DFT results

When the cadmium hafnium nitride CdHfN2 [R-3m] ((0001) plane strained biaxially by -0.8%) is calculated with r2SCAN+SOC, the strain-induced change in total energy is 2.339 meV per atom and the average of the two in-plane principal stresses (tension taken as positive) is -3.739 GPa.
We ran TM on AlB2-type CaSi2 [P6/mmm] and found that its cell volume per atom is 19.6 A^3/atom. Measurements on CaSi2 (P-3m1) find a volume of 22.25 Å³/atom (diffraction).
When the barium silver titanium fluoride BaAg2TiF8 [P2/m] (at 4 GPa) is calculated with SevenNet-l3i5 (machine-learned potential), the cell volume per atom is 15.2 A^3/atom.
We ran r²SCAN on rock-salt hafnium carbide ((111) plane strained biaxially by +1%) and found that its cell volume per atom is 12.7 A^3/atom.